{"formula": "Y2Fe2Rh2IrB4", "sg": "Fmmm, no. 69", "xc": "r2SCAN", "largest spin magnetic moment in an atom-centered sphere [μB]": 0.34}
{"formula": "PbNbF6", "sg": "C2/m, no. 12", "xc": "r2SCAN", "effective DOS Nv (T = 300 K) [cm⁻³]": 2.7e+20}
{"formula": "(NH4)2C2O4·H2O", "sg": "P2_12_12, no. 18", "observed": "volume 8.30 Å³/atom (diffraction)", "xc": "r²SCAN+rVV10", "volume per atom [Å^3/atom]": 7.8}
{"formula": "TiPt3", "sg": "P6_3/mmc, no. 194", "xc": "r2SCAN", "interband contribution to ε2 at 0.5 eV": 30, "interband contribution to ε2 at 0.75 eV": 39, "interband contribution to ε2 at 1 eV": 40, "interband contribution to ε2 at 1.25 eV": 36, "interband contribution to ε2 at 1.5 eV": 43, "interband contribution to ε2 at 2 eV": 42}
{"formula": "ordered CaNiGe0.5Si0.5", "sg": "P4mm, no. 99", "xc": "r2SCAN", "magnitude of the Ge quadrupole coupling constant [MHz]": 7.62, "position of the highest-frequency peak in the germanium NQR spectrum [MHz]": 1.27, "electric field gradient (EFG) Vzz at silicon nuclei [×10²¹ V/m²]": 1.12, "EFG asymmetry parameter η at the Si site": 0.00}
{"formula": "Y2O2Te", "sg": "Fddd, no. 70", "xc": "r²SCAN+SOC", "spin splitting ΔEVB [meV]": 0.00, "α (VB spin splitting) [eV Å]": 0.00, "conduction-band spin splitting Δc [meV]": 0.00, "spin-splitting coefficient αCB [eV Å]": 0.00}
{"formula": "TiMoSn4", "sg": "I4/mcm", "xc": "r2SCAN", "occupation n_5p per Sn atom": 2.6, "barycentre of the filled part of the Sn 5p band referenced to the Fermi energy [eV]": -3.10}
{"formula": "C7H8BNO2", "sg": "P2_12_12_1, no. 19", "xc": "r²SCAN+rVV10", "C44 [GPa]": 9.7, "C55 [GPa]": 16.3, "C66 [GPa]": 10.5}